DFT results

trigonal B3As2Sb (space group P3m1), under biaxial strain of -2.25% in the (10-10) plane by LDA => calculated E_g^dir 1.377 eV
Mg3PtAl3Ge2 (space group P-62m) by r2SCAN => calculated density 5.207 g/cc, mean NN distance 2.632 Å, cell parameter a 6.746 Å, lattice constant c 3.999 Å, mean distance d_avg of the 12 nearest atoms from the Al site 2.891 Å
monoclinic CsRbCdMg2O4 (space group Cm) by r2SCAN => calculated density 4.815 g/cc, mean NN distance 2.234 Å, cell parameter a 13.93 Å, unit cell dimension b 3.472 Å, lattice constant c 6.579 Å, β (conventional cell) 106.0 deg
rhombohedral ordered Cd0.2Hg0.8Te (space group R3m) by MS1 => atomic volume 34.7 Å³/atom
monoclinic NbTi3Si4 (space group Pm) by PBEsol => calculated electronic band gap 0.00 eV
tetragonal YCoP2 (space group I-4m2) by HSE06 => Debye temperature from elastic constants 510.6 K
tetragonal ordered AlP0.25As0.5Sb0.25 (space group I-42m), uniaxial [100] strain of +1% by PET-OMat-S (machine-learned potential) (remark: without LO-TO splitting) => highest phonon wavenumber at q = 0 (without LO–TO splitting) 393 cm^-1
cubic Pd6Ag2B (space group Fm-3m) by SCAN => calculated electronic band gap 0.00 eV
trigonal Hf2NbTe6 (space group P-31m) by HSE06+D3(BJ) => calculated electronic band gap 0.00 eV
tetragonal ordered CeMnSi0.25Ge0.75 (space group I4mm) by r2SCAN => atomic volume 19.1 Å³/atom
orthorhombic AgInSe (space group Cmcm) by PBEsol => E_form -0.03 eV/atom
Sr2GeSe4 (space group Ama2) by SevenNet-0 (machine-learned potential) => atomic volume 30.1 Å³/atom; vs measured: volume 28.70 Å³/atom (diffraction)
LaNbO4 (space group P2/c) by PBEsol => atomic volume 13.5 Å³/atom; vs measured: LaNbO4 (C2/c): volume 13.85 Å³/atom (diffraction)
Mg2LaHgP3 (space group P63/mmc), -1.2% uniaxial strain along [11-20] by CHGNet 0.3.0 (machine-learned potential) => energy difference ΔE with respect to the unstrained lattice 0.539 meV atom⁻¹, uniaxial stress (tension positive) -0.575 GPa
trigonal SiGe4C (space group P3m1), at 3 GPa by PET-OMat-S (machine-learned potential) => lowest zone-center optical phonon frequency (negative if imaginary) 60.08 cm^-1
tetragonal K3In2Cl5 (space group I4/mmm) by r2SCAN => E_form -1.71 eV/atom